First-principles data

Task: estimate the AM05+SOC result for cubic Nb₃Fe in Fm3̄m (fixed Nb₃Ru cell).
Answer: net moment 0.00 μB per atom

Task: estimate the HSE06 hybrid DFT result for monoclinic Fe₉Ge in C2/m (under 10 GPa).
Answer: net moment 2.49 μB per atom

Task: estimate the r2SCAN-L result for trigonal WVS₃Se in P3m1 (ε_biax = +1.5% in the (0001) plane).
Answer: net moment 0.15 μB per atom

Task: estimate the r2SCAN+rVV10 result for tau-manganese aluminum (uniaxial ε_[100] = +1%, ε⊥ = 0).
Answer: net moment 1.35 μB per atom

Q: What does HSE12s give for orthorhombic VRuIr₂O₈ in Immm (remark: doubtful)?
A: The net moment is 0.08 μB per atom.

Q: What does MS1 give for K2NaCuF6 in Fm-3m?
A: The net moment is 0.20 μB per atom.

Q: What does DFT (PBEsol) give for monoclinic KLa₂RuO₆ in C2/m (remark: not the ground state)?
A: The net moment is 0.30 μB per atom.

Q: What does HSE06 hybrid DFT give for hexagonal gallium ferrite (FeGaO₃) in P6₃/mmc (remark: not the ground state)?
A: The net moment is 1.00 μB per atom.
Experiment gives FeGaO3 (orthorhombic Pc2_1n, Pna21) a saturation moment per atom of 0.09 μB (ceramic, 5 K, vibrating sample magnetometry).

Q: What does DFT-LDA give for tetragonal Fe₃Pt₂Pd in P4/mmm?
A: The net moment is 1.60 μB per atom.

Q: What does B3LYP give for rhombohedral Ba₂OsBiO₆ in R3̄ (uniaxial strain ∥ [11̄00]: +1.5%) (remark: not the ground state)?
A: The net moment is 0.30 μB per atom.

Q: What does HSE06 hybrid DFT give for tetragonal PdNiCuSi in I4̄m2 (fixed PdNiCuGa cell)?
A: The net moment is 0.12 μB per atom.

Task: estimate the mTASK result for Co2Pt3Cu in P4/mmm.
Answer: net moment 0.89 μB per atom

Q: What does MS-PBEl give for orthorhombic HfAgNiCu in Pmmm (fixed HfRhNiCu cell)?
A: The net moment is 0.00 μB per atom.

Q: What does DFT (PBEsol) give for tetragonal ZrMn₂As₂ in I4/mmm?
A: The net moment is 0.82 μB per atom.

Task: estimate the PBEsol+SOC result for tetragonal Sc₂RuFe in P4/mmm.
Answer: net moment 0.30 μB per atom

Q: What does DFT (PBEsol) give for monoclinic Ba₂V₃O₉ in P2₁?
A: The net moment is 0.07 μB per atom.

Task: estimate the DFT (PBEsol) result for tetragonal Mn₅Al in P4/mmm.
Answer: net moment 0.43 μB per atom

Q: What does HSE06 hybrid DFT give for tetragonal CoPtNi₂ in P4/mmm (remark: doubtful: it relaxed to a cell whose proportions differ from the given one's by over 8%)?
A: The net moment is 1.10 μB per atom.

Q: What does r2SCAN+SOC give for monoclinic Na₂LiFe₃O₆ in C2/m?
A: The net moment is 1.25 μB per atom.

Task: estimate the r2SCAN meta-GGA result for tetragonal MgSc₃Mn₂ in P4/mmm (fixed MgSc₃Ru₂ cell).
Answer: net moment 0.94 μB per atom

Q: What does HSE06 hybrid DFT give for monoclinic CaFe₂I₆ in C2/m (fixed PbFe₂I₆ cell)?
A: The net moment is 0.89 μB per atom.

Q: What does DFT (PBEsol) give for rutile VO2 in P42/mnm?
A: The net moment is 0.33 μB per atom.

Q: What does r2SCAN meta-GGA give for CrSe2 in P-3m1?
A: The net moment is 0.77 μB per atom.

Task: estimate the DFT (PBEsol) result for orthorhombic iron monoaluminide (FeAl) in Imma (ε_biax = +3% in the (001) plane).
Answer: net moment 0.92 μB per atom

Q: What does HSE06 hybrid DFT give for tetragonal CrFeSe₂ in P4̄m2 (remark: not the ground state)?
A: The net moment is 1.41 μB per atom.

Q: What does r2SCAN meta-GGA give for tetragonal Cu₃Ni in I4/mmm (fixed Cu₃Al cell)?
A: The net moment is 0.00 μB per atom.

Task: estimate the optB88-vdW result for orthorhombic TaVIr₂O₈ in Immm.
Answer: net moment 0.08 μB per atom

Task: estimate the r2SCAN meta-GGA result for cubic manganese hexafluorotitanate (MnTiF₆) in Fm3̄m (uniaxial strain ∥ [111]: +2%).
Answer: net moment 0.62 μB per atom

Q: What does DFT (PBEsol) give for tetragonal Mn₃Co₄Ge in I4/mmm (ε_biax = -0.8% in the (100) plane)?
A: The net moment is 1.62 μB per atom.

Q: What does HSE06 hybrid DFT give for orthorhombic FePt₅ in Cmmm?
A: The net moment is 0.97 μB per atom.

Task: estimate the PBEsol+SOC result for tetragonal Ir₁₀CoNi in I4/mmm.
Answer: net moment 0.17 μB per atom

Task: estimate the PBEsol+SOC result for trigonal Fe₉Al₂Zn in P3̄m1.
Answer: net moment 1.75 μB per atom